Simulation summary

Task: estimate the DFT-HSE06 result for PaNaO3 [R-3, no. 148].
Answer: calculated band gap 5.2 eV

Task: estimate the DFT-r2SCAN result for InRh3Ba2 [Cm, no. 8].
Answer: calculated band gap 0.0 eV

Task: estimate the DFT-r2SCAN result for Co2BaGe2 [I4/mmm, no. 139].
Answer: calculated band gap 0.0 eV

Task: estimate the DFT-HSE06 result for CaMgS2 [R-3m].
Answer: calculated band gap 3.8 eV

Task: estimate the DFT-r2SCAN result for MgIrGa [Pnma].
Answer: calculated band gap 0.0 eV

Q: What does DD-r²SCANH with spin-orbit coupling give for artroeite (PbAlO2H2F3)?
A: The calculated band gap is 7.3 eV.

Q: What does PBE+D3 give for TaTiGaO6 [P4_2nm, no. 102]?
A: The calculated band gap is 1.9 eV.

Task: estimate the DFT-HSE06 result for YCuTe2 [P3m1].
Answer: calculated band gap 1.2 eV
In the lab, YCuTe2 (low-temperature trigonal, P-3m1) shows a band gap of 0.6 eV (ceramic).

Q: What does DFT-r2SCAN give for VTi4Te4 [I4/m, no. 87]?
A: The calculated band gap is 0.0 eV.

Q: What does evGW0 give for yttrium oxyselenide [P-3m1, no. 164]?
A: The calculated band gap is 4.1 eV.

Q: What does DD-RSH-CAM with spin-orbit coupling give for PtZrGe [F-43m, no. 216]?
A: The calculated band gap is 1.3 eV.

Task: estimate the DFT-HSE06 result for RhAg3Cl6 [R3, no. 146].
Answer: calculated band gap 2.9 eV